DFT results

r²SCAN gives AgIn (space group P3m1) (+1.6% uniaxial strain along [0001]) an average volume per atom of 21.2 Å^3/atom.
r²SCAN+SOC gives a free-standing 2D crystal of GeF4 (germanium(IV) fluoride) a lowest optical phonon frequency at Γ (imaginary shown as negative) of 146.9 cm^-1.
SevenNet-l3i5 (machine-learned potential) predicts that tetragonal As1 Ga1 Pd5 (space group P4/mmm) (under uniaxial strain of -0.5% in the [110] direction) has an average volume per atom of 15.9 Å^3/atom.
As measured, Sn (I41/amd) has a bulk modulus of 53 GPa. PBEsol predicts that Sn (space group Pm-3m) has a bulk elastic modulus of 55 GPa.
PBEsol gives trigonal Mo2 W1 (space group P-3m1) (remark: without LO-TO splitting) a maximum zone-center phonon frequency (no LO-TO splitting) of 241 cm^-1.
CHGNet 0.3.0 (machine-learned potential) predicts that tetragonal Co1 O6 Sr2 Ti1 (space group P4/mmm) (uniaxial strain ∥ [001]: +4.5%, transverse dimensions constant) has a ΔE vs. the undeformed cell of 11.54 meV per atom and a longitudinal stress in uniaxial tension (+) or compression (−) of 6.878 GPa.
PBE predicts that rhombohedral VO (vanadium(II) oxide) (space group R-3m) (uniaxial strain ∥ [0001]: +1%, transverse dimensions constant) has a magnetic moment of 0.00 μB per atom.
PBE+D3(BJ) gives trigonal Se1 Sn1 Te3 W1 (space group P3m1) an average volume per atom of 25.4 Å^3/atom.
When LaTaO4 (Cmc21) is measured, the volume is 13.72 Å³/atom (diffraction). r²SCAN predicts that orthorhombic LaTaO4 (lanthanum orthotantalate) (space group Cmmm) has an average volume per atom of 14.8 Å^3/atom.
PET-OMAD-S+D3(BJ) (machine-learned potential) predicts that monoclinic Hf2 S6 Zr1 (space group C2/m) ((001) in-plane biaxial strain of -1%) has an average volume per atom of 20.0 Å^3/atom.
BLYP predicts that HfTiSi2 (space group P21/m) has a DOS near E_F (about ±0.2 eV) of 0.268 states/eV per atom.
SevenNet-0 (machine-learned potential) gives orthorhombic ordered Ge0.5Si0.5O2 (space group C2221) an average volume per atom of 16.1 Å^3/atom.